Calculated properties

r2SCAN-D4//ωB97X-D3(BJ) predicts that the gas-phase ion-pair formation e⁻ + AcOEt → CH3CH2OCO⁺ + CH3⁻ + e⁻ (parent molecule: ethyl acetate) (remark: not checked against measurements) has a thermochemical threshold energy at 0 K of 10.88 eV.
rev-vdW-DF2 predicts that one Ga atom replacing one Si atom 3.2 Å under the Si-terminated (110) face of Mo<sub>3</sub>Si has a height of Ga above the clean surface's top atoms of -3.22 Å, a displacement of Ga from the lattice site of 0.01 Å, a distance from Ga to the nearest Mo of 2.67 Å, a Bader charge of Ga of -0.23 e and a largest displacement of a host atom of 0.04 Å.
B2GP-PLYP-D3(BJ)//ωB97X-D3(BJ) predicts that gaseous Cr(acac)3 (name: tris(acetylacetonato)chromium) (remark: not checked against measurements; a ground state's spin is unsure) has an adiabatic ionization energy of 7.58 eV, an adiabatic electron affinity of 0.39 eV and an anion vertical detachment energy of 2.11 eV.
transition-state theory on HSE06-D3(BJ)//r2SCAN+rVV10 gives the etch step (*O)3Si(CH3) + HCl(g) → (*O)3SiCl + CH4(g) (HCl replacing CH3) on α-cristobalite SiO2(101) with 4.9 single silanols per nm² (1.63 nm² cell) (remark: r2SCAN+rVV10 missed its lab check on barriers) a log10 of the rate of crossing the barrier in s⁻¹ (from the gas at 1 Torr, per free site, 25 °C) of -26.2, a log10 of the rate of crossing the barrier in s⁻¹ (from the gas at 1 Torr, per free site, 250 °C) of -13.7, a log10 of the rate of crossing the barrier in s⁻¹ (from the gas at 1 Torr, per free site, 600 °C) of -7.0, a log10 of the rate constant of crossing the barrier in s⁻¹ (from the adsorbed state, 25 °C) of -22.4, a log10 of the rate constant of crossing the barrier in s⁻¹ (from the adsorbed state, 250 °C) of -7.4 and a log10 of the rate constant of crossing the barrier in s⁻¹ (from the adsorbed state, 600 °C) of 0.5.
DD-PBE0 on HSE06 geometries predicts that a P substitutional on Si in tetragonal hafnium silicate (space group I4<sub>1</sub>/amd) (charge -2, spin 1/2, about C1 symmetry, nucleus: P with 3 O at 1.66 to 1.80 Å and 1 Si at 2.44 Å, part of the defect and with the most spin) (remark: this charge is never the stable one; the isotropic part lacks core polarization) has an isotropic ³¹P hyperfine coupling a of 1891 MHz and an axial ³¹P hyperfine coupling b (A∥ = a + 2b) of 189 MHz.
r²SCAN predicts that O interstitial in amorphous In-Zn-O (In:Zn = 5:1) (at the position where it settles into a peroxide moiety at charge 0, one O bridging In atoms at 2.11 and 2.17 Å, the other bridging In atoms at 2.12 and 2.16 Å) (remark: a learned potential made the glass; not checked against measurements, and a related check on crystals missed; a single hole may be bound too weakly; one site in one model; includes a lasting rearrangement of the glass; a lower form of another sort isn't counted) has a transition level below conduction band (0/-1) of -0.16 eV, a transition level below conduction band (-1/-2) of 0.92 eV, a transition level above valence band (0/-1) of 1.19 eV and a transition level above valence band (-1/-2) of 0.11 eV.
PBEsol ΔSCF on r2SCAN+rVV10 geometries gives a surface Al atom (bonded to F and 4 O, and to N of the adsorbate; 1.7 Å below the adsorbate-free surface's top heavy atom) beside intact adsorbed HNMe2 on amorphous Al2O3 with 7.2 F per nm² (coverage 0.90 per nm²) (remark: its lab check passed, but had no case like this; one small patch, and a learned potential made the glass; the surface is metastable, as it has a lower form; its calibration, in a metal, may not carry over) a core-level Al 2p3/2 binding energy (from the vacuum level of the adsorbate-free surface, calibrated to one measured line) of 81.27 eV.
r²SCAN predicts that a near-interface Si dangling bond (three Si–O back bonds) in polar-face 4H-SiC/SiO<sub>2</sub> after H addition (d = 4.6 Å into a-SiO<sub>2</sub> from interface 1, 4H-SiC(0001) Si face / a-SiO<sub>2</sub>) (remark: one site in one model; a lower structure may be missing; the same calculation in HSE06 missed its lab check) has a passivation reaction energy (negative if exothermic) exchanging atoms with H2 molecules (Fermi level at mid-gap of 4H-SiC) of -1.73 eV.
rev-vdW-DF2 predicts that cubic dirhodium phosphide (space group Fm-3m) has a volume of 14 Å³/atom. As measured, it has a volume of 13.85 Å³/atom (diffraction).
DD-r2SCAN gives a Ga vacancy complexed with a F substitutional on N in hexagonal gallium nitride (total magnetization (μB): 1 for q = +2, 2 for q = +1) (remark: the spin is unsure; may be a broken-symmetry spin state) a transition level above valence band (+2/+1) of 0.80 eV and a transition level below conduction band (+2/+1) of 2.89 eV.
DFT-LDA predicts that tetragonal P42/nmc HfO<sub>2</sub> with Mg substituting 3.12% of the cation sites and charge-compensating vacancies on 1.56% of the O sites (in-plane lattice fixed to the polar phase's (001) plane at -1% biaxial strain, most stable orientation of this phase, one Hf<sub>31</sub>MgO<sub>63</sub> special quasirandom structure) (remark: the same calculation in r2SCAN+rVV10 missed its lab check; the tetragonal cell is distorted, and is tetragonal only on average) has a mean static permittivity (at fixed strain) of 26.5, a static permittivity normal to the film (at fixed strain, with its fourfold axis in the film's plane) of 30.7, a lowest principal static permittivity (at fixed strain) of 20.9, a middle principal static permittivity (at fixed strain) of 25.0 and a highest principal static permittivity (at fixed strain) of 33.8.
B2GP-PLYP-D3(BJ)//ωB97X-D3(BJ) predicts that dissociative ionization of gas-phase GeH<sub>2</sub>FCl by electron impact to give GeH<sub>2</sub>Cl⁺ + F + 2e⁻ (remark: not checked against measurements) has a thermochemical threshold energy at 0 K of 13.32 eV.
RPBE gives A15 Mo<sub>3</sub>Ge (space group Pm-3n) (remark: not checked against measurements) a product ρλ of resistivity and mean free path (constant mean free path) of 9.66 ×10⁻¹⁶ Ω m².
r²SCAN gives a C substitutional on O complexed with an Al substitutional on Zr in monoclinic zirconia (space group P2<sub>1</sub>/c) (charge +3, at a 3-fold site of O, C1 symmetry, local vibrational mode: the 3rd highest of 3) (remark: may lie within the host's longitudinal optical band) a share of the mode's kinetic energy (on an O 1.31 Å from the defect's C) of 0.34, a share of the mode's kinetic energy (on an O 1.27 Å from the defect's C) of 0.33, a share of the mode's kinetic energy (on the defect's C) of 0.20 and a share of the mode's kinetic energy (on the defect's Al) of 0.09.
r2SCAN on r2SCAN+rVV10 geometries predicts that a Cl atom (bonded to Al, and to Mo of the surface) of intact adsorbed AlCl3 on bare Mo(110) surface (surface concentration Γ = 0.89 nm⁻²) (remark: at best metastable, as a reacted form is lower) has a Bader charge of Cl (ground state) of -0.77 e, a Bader charge of Cl (with the core hole, counting its charge) of -0.12 e and an adsorbate's gain of Bader electrons with the core hole (which overstates the charge transfer) of 0.69.
harmonic transition-state theory on RPBE//rev-vdW-DF2 predicts that the reaction SiH4* + Cl* → SiH3* + HCl* on Si-terminated C54-TiSi2(111) precovered with 10.3 Cl per nm² (A = 1.36 nm²) (remark: the surface itself rearranges; the layer rearranges into a lower form than its reference; the layer has a lower arrangement that the search missed; the layer rearranges into a higher form than its reference, and a lower one may exist; may include a further rebuilding of the surface; a lower path may have been missed; only an estimate, as no saddle converged) has a log10 of the forward rate constant in s⁻¹ (200 °C, per site at unit coverages) of -17.5, a log10 of the forward rate constant in s⁻¹ (300 °C, per site at unit coverages) of -12.7 and a log10 of the forward rate constant in s⁻¹ (400 °C, per site at unit coverages) of -9.3.
HSE predicts that O vacancy with added H near the amorphous Al<sub>2</sub>O<sub>3</sub>/amorphous InGaZnO<sub>4</sub> interface (0.6 angstroms inside the Al<sub>2</sub>O<sub>3</sub> (amorphous) from interface 1) (remark: one site in one model; a lower structure may be missing; the passivant doesn't stay bonded at the defect; its depth differs with its charge; not checked against measurements) has a passivation reaction energy (negative if exothermic) exchanging atoms with H2 molecules (Fermi level at mid-gap of amorphous InGaZnO4) of -1.77 eV.
rev-vdW-DF2 predicts that an ordered monolayer of the thiol C11H24S (R-SH → RS* + ½ H2, R = undecyl) on bare Cu(111) (3.64 molecules per nm², 1 per cell) (remark: without the metal adatoms that real thiolates bind) has a number of gauche bonds in the tails of 0 per cell, a mean number of bonds to the surface of 2 per molecule and a mean bond length from the molecule's S to the surface's Cu of 2.28 Å.
r²SCAN gives an O atom (bonded to 1 In and 2 Ga; 3.75 Å from the defect) at an O vacancy holding two H (charge +2; as one H on metal and a hydroxyl; the missing O was bonded to 3 In; nearest metals In at 1.9 Å, In at 2.1 Å, In at 2.3 Å, In at 3.1 Å and Ga at 3.3 Å) in amorphous In-Ga-Zn oxide (In:Ga:Zn = 2:1:1) (remark: not checked against measurements; a learned potential made the glass; without the cell's charged background, about 0.2 eV higher per unit of positive charge; with the core hole its sign may differ) an initial-state O 1s binding-energy shift (relative to its element's mean in the defect-free film) of 0.17 eV and an initial-state O 1s binding-energy shift (relative to the same atom without the defect) of 0.12 eV.
rev-vdW-DF2 gives SiCl<sub>3</sub> adsorbed on tetragonal MoSi<sub>2</sub>(110) with mixed Mo/Si termination a net Bader charge on the adsorbate of -0.64 e, a work function change on adsorption (one adsorbate per 1.25 nm²) of 0.51 eV and a highest harmonic wavenumber of the adsorbate of 513 cm-1.
r2SCAN+rVV10 gives a single Cl adatom on monolayer WSe<sub>2</sub> (remark: this method missed its lab check on barriers) a hopping diffusion barrier in the easiest direction of 0.130 eV.
r2SCAN+rVV10 with PBEsol's Born charges and ε∞ predicts that Ge-doped BaTiO<sub>3</sub> perovskite (1 Ge replacing Ti per 8 f.u.) (fully relaxed, space group R3m, pseudocubic a ≤ b ≤ c, single-domain response at constant strain, 0 K) (remark: this method missed its lab check; the cell is polar, so this may be a frozen ferroelectric's response) has a mean static permittivity of 66.5, a static permittivity along a of 66.5, a static permittivity along b of 66.5 and a static permittivity along c of 66.5.
ωB97M-V//ωB97X-D3(BJ) gives gaseous NF2Cl (name: chlorodifluoroamine) (remark: not checked against measurements; spin-contaminated) an anion vertical detachment energy (the anion is in loosely held pieces) of 3.68 eV.
r²SCAN predicts that O at the Σ11 (113)[1-10] symmetric tilt grain boundary in fcc Rh (one solute atom per 0.84 nm²) (remark: this method missed its lab check) has a segregation energy from an interstitial site in bulk Rh (negative if bound) (most stable site) of -0.64 eV.